When a Te-on-As substitution (Te_{As}) (site 1 of 2) in monoclinic ordered NbAs0.25P0.75 (space group Cm, No. 8) (1 in 4) is calculated with HISS (remark: doubtful: the average over energy may be far from the value at the Fermi level itself, and can even change the other way), the density of states N(E) averaged over approximately EF ± 0.4 eV is 0.218 states/eV per atom.
Measurements on BaGe2 (I41/amd) find a volume of 27.93 Å³/atom (diffraction). We ran hybrid DFT (HSE06) on BaGe2 (space group P6/mmm) and found that its cell volume per atom is 28.2 A^3/atom.
When a Cd-on-Ir substitution (Cd_{Ir}) in tetragonal Ba2IrO4 (space group I4/mmm, No. 139) (1 in 5) is calculated with hybrid DFT (HSE06), the density of states N(E) averaged over approximately EF ± 0.4 eV is 0.286 states/eV per atom.
When an orthorhombic MoAl2(001) slab (space group Cmcm, No. 63) (9.2 Å film) is calculated with SCAN+rVV10 (remark: doubtful: it includes the strain energy of another functional's geometry), the surface energy per unit area is 2.61 J/m^2.
In experiments on WTe2 (orthorhombic, Pmn21), the density is 9.43 g/cm³ (298 K). We ran r2SCAN+rVV10 on hexagonal WTe2 (space group P-6m2, No. 187) and found that its lattice parameter a is 3.537 Å, its lattice parameter c is 22.06 Å, its volumetric mass density is 9.150 g/cm3, its nearest-neighbor distance averaged over all atoms is 2.722 Å and its average spacing between neighboring layers is 7.353 Å.
We ran hybrid DFT (HSE06) on a Br-on-Te substitution (Br_{Te}) in trigonal Ca2TeCl2 (space group P-3m1, No. 164) (1 in 6) and found that its calculated widest DOS gap near the Fermi level EF is 3.397 eV and its calculated ε(lowest unoccupied) − ε(highest occupied) is 0.000 eV.
We ran DFT-PBEsol on a Te-on-Se substitution (Te_{Se}) (site 2 of 3) in monoclinic HfSn3S5Se3 (space group Cm, No. 8) (1 in 6) and found that its calculated ε(lowest unoccupied) − ε(highest occupied) is 0.000 eV.
When a K-on-Ba substitution (K_{Ba}) in tetragonal BaCaNi2Si2 (space group P4mm, No. 99) (1 in 4) is calculated with hybrid DFT (HSE06), the ΔE_sub is 1.27 eV.
We ran DFT (r2SCAN) on triclinic NbVO5 (space group P-1, No. 2) (remark: doubtful: the cell and its end members may not have kept one structure) and found that its excess enthalpy over a mechanical mixture of C2/m Nb2O5 and C2/m V2O5 is 22.62 meV/atom.
We ran vdW-DF-cx on rhombohedral Ca4Au3Bi (space group R-3m, No. 166) and found that its calculated energy band gap is 0.00 eV.
When orthorhombic Ti2VSi2Ge (space group Cmmm, No. 65) is calculated with hybrid DFT (HSE06), the compression modulus is 147 GPa.
When the (100) surface of SbAlTe3 (space group P-1) (8.1 Å film) is calculated with DFT (LDA) (remark: doubtful: it includes the strain energy of another functional's geometry), the surface energy per unit area is 0.24 J/m^2.
We ran hybrid DFT (HSE06) on a neutral Sn vacancy (V_{Sn}) (site 3 of 3) in trigonal Au4Ga3Sn3 (space group P3m1, No. 156) (40-atom cell) and found that its density of states N(E) averaged over approximately EF ± 0.4 eV is 0.302 states/eV per atom.
We ran DFT-PBEsol on a neutral Cu vacancy (V_{Cu}) in monoclinic K4AuCuAs2 (space group C2/m, No. 12) (32-atom cell, from the pure elements) and found that its ΔEf is 0.86 eV.
We ran optPBE-vdW on rhombohedral ordered In0.5Ga0.5As (space group R3, No. 146) and found that its calculated ε(lowest unoccupied) − ε(highest occupied) is 0.000 eV.
When a Bi-on-Pb substitution (Bi_{Pb}) (site 1 of 3) in monoclinic Pb4Sn4Se3Te5 (space group Cm, No. 8) (1 in 8) is calculated with DFT-PBEsol, the ΔE_sub is 0.83 eV.
We ran hybrid DFT (HSE06) on a hexagonal Hf3PdNi2Al3(10-10) slab (space group P-62m, No. 189) (6.0 Å film) (remark: doubtful: it includes the strain energy of another functional's geometry) and found that its surface energy per unit area is 2.38 J/m^2.
When a Cs-on-Ba substitution (Cs_{Ba}) in rhombohedral Ba3NiO4 (space group R-3c, No. 167) (1 in 12) is calculated with WC, the M_tot per cell is 9 Bohr magnetons and the highest spin magnetic moment among all atomic sites is 1.385 Bohr magnetons.
We ran hybrid DFT (HSE06) on a tetragonal Cd2SnSiAs4(100) slab (space group I-4, No. 82) (12.0 Å film) and found that its electron affinity is 3.77 eV.
Experimentally, Cu2HgSnTe4 (I-42m) has a = 6.194 Å (tetragonal). When stannite Cu2HgSnTe4 is calculated with DFT (r2SCAN), the lattice parameter a is 6.259 Å and the lattice parameter c is 12.36 Å.
When cubic Cr6IrRh (space group Pm-3, No. 200) is calculated with revTPSS (remark: doubtful: it includes the strain energy of another functional's geometry), the excess enthalpy over a mechanical mixture of Pm-3n Cr3Ir and Pm-3n Cr3Rh is -0.786 meV/atom.
When Mo3VTe8 (space group P-6m2) is calculated with SOGGA (remark: doubtful: the moment doesn't fit the electron count, so bands are partly filled on this k-mesh), the highest spin magnetic moment among all atomic sites is 0.902 Bohr magnetons.
We ran r2SCAN+D3(BJ)-ATM on Sb substituting for Se in Mg3ZnSe4 (space group P-43m) (1 in 16) and found that its calculated widest DOS gap near the Fermi level EF is 1.731 eV and its calculated ε(lowest unoccupied) − ε(highest occupied) is 0.000 eV.
When a rhombohedral Mg3N2(11-20) slab (space group R-3c, No. 167) (5.4 Å film) is calculated with BEEF-vdW, the ionization potential is 3.15 eV.